DFT results

Formula & Space group & System & Functional & Remark & Result & lab value \\
\hline
rhombohedral LiLuO2 & R-3m, rhombohedral & - & PBE & - & hole mass (harmonic mean over directions) 2.189 m_e & - \\
trigonal Ni3CoAl6 & P3m1, trigonal & - & PET-OMat-S (machine-learned potential) & - & lowest optical phonon at the zone centre (negative if imaginary) 109.0 cm⁻¹ & - \\
monoclinic ScYAl2N4 & Pm, monoclinic & - & HSE06 & - & calculated band gap 3.43 eV & - \\
SnC & P63mc & +3% uniaxial strain along [1-100], other dimensions held & PBEsol & - & mean distance to the nearest neighbour 2.191 Å; shortest distance from Sn to its first shell of neighbours 2.188 Å; longest distance from Sn to its first shell of neighbours 2.212 Å & - \\
ErVO3 & Pm-3m & - & PBEsol & doubtful & net magnetic moment 0.47 μB per atom & - \\
rhombohedral FeAl2B6 & R-3m, rhombohedral & - & PBE & - & density of states within about 0.2 eV of the Fermi level 0.157 states/eV per atom; spin polarisation near the Fermi level 72.40 %; largest spin moment on one atom 1.788 μB & - \\
trigonal AuCrSe2 & P-3m1, trigonal & - & r2SCAN & doubtful: it includes the strain energy of another functional's geometry & formation energy -0.32 eV per atom & - \\
PbS & - & 2D sheet & HSE06 & - & calculated smallest direct gap 2.204 eV & - \\
trigonal LuCuS2 & P3m1, trigonal & - & WC & - & formation energy -1.48 eV per atom & - \\
orthorhombic RbThCuS3 & Cmcm, orthorhombic & - & PBEsol & - & lowest optical phonon at the zone centre (negative if imaginary) 41.79 cm⁻¹; mean electronic relative permittivity 5.636; long-wavelength refractive index (mean over directions) 2.374 & - \\
hexagonal ordered Si0.5Sn0.5 & P-6m2, hexagonal & - & PBE & - & density 4.380 g/cm³; mean distance to the nearest neighbour 2.503 Å; lattice constant a 4.270 Å; lattice constant c 7.049 Å; mean distance from the Sn site to its 4 nearest neighbours 2.685 Å & - \\
Heusler TaRu2Al & Fm-3m, cubic & pressurized to 10 GPa & PBE & without LO-TO splitting & highest zone-center phonon frequency 316 cm⁻¹ & - \\
rhombohedral ordered Mg0.5Zn0.5Se & R3m, rhombohedral & +1.5% strain along the [11-20] axis, no transverse cell relaxation & HSE06@PBE & - & calculated band gap 2.54 eV & - \\
orthorhombic TaMo2CN2 & Amm2, orthorhombic & - & WC & - & calculated band gap 0.00 eV & - \\
trigonal CSi2 & P3m1, trigonal & - & PET-OMAD-S (machine-learned potential) & - & volume 12.9 Å³ per atom & - \\
monoclinic Nb2W5 & C2/m, monoclinic & -1.5% equibiaxial strain in (010) & PBE & - & density of states within about 0.2 eV of the Fermi level 0.426 states/eV per atom; energy relative to the unstrained cell 10.76 meV/atom; mean in-plane stress, positive in tension -7.183 GPa & - \\
cubic Ta3AlC & Pm-3m, cubic & - & SevenNet-l3i5 (machine-learned potential) & - & lowest optical phonon at the zone centre (negative if imaginary) 84.22 cm⁻¹ & - \\
rock-salt CsCl & Fm-3m, cubic & - & LDA & - & static dielectric constant 5.4 & CsCl (Pm-3m): static permittivity 7.2 \\
AgGaSeTe & P3m1 & on the lattice of InGaSeTe & PBE+D3(BJ) & - & mean distance to the nearest neighbour 2.561 Å; mean distance from the Ag site to its 4 nearest neighbours 2.559 Å & - \\
TiSnTaS6 & - & sheet & PBEsol & doubtful & work function 5.63 eV & - \\
Ba2OsAlO6 & Fm-3m & - & LDA & not the ground state & density of states within about 0.2 eV of the Fermi level 0.566 states/eV per atom; spin polarisation near the Fermi level 0.88 %; largest spin moment on one atom 0.907 μB & - \\
hexagonal ReFeAs & P-62m, hexagonal & - & r2SCAN & - & net magnetic moment 0.29 μB per atom & - \\
tetragonal HgBa2CuO4 & P4/mmm, tetragonal & - & BLYP & - & volume 19.7 Å³ per atom & - \\
cubic K2TeBrF6 & Fm-3m, cubic & - & r2SCAN & - & lattice constant a 9.811 Å; density 2.811 g/cm³; mean distance to the nearest neighbour 2.392 Å; shortest distance from K to its first shell of neighbours 3.498 Å; longest distance from K to its first shell of neighbours 3.498 Å & - \\